Simulation summary

MgTi2O2(PO4)2 (P2_1/c) by HSE06 hybrid DFT -> calculated band gap Eg 5.08 eV; vs measured: band gap 3.37 eV (powder, diffuse reflectance)
ordered LaTe0.25S0.75 (P6_3/mmc), neutral sulfur vacancy (VS), S-rich growth conditions by r²SCAN+rVV10 -> energy of formation 5.26 eV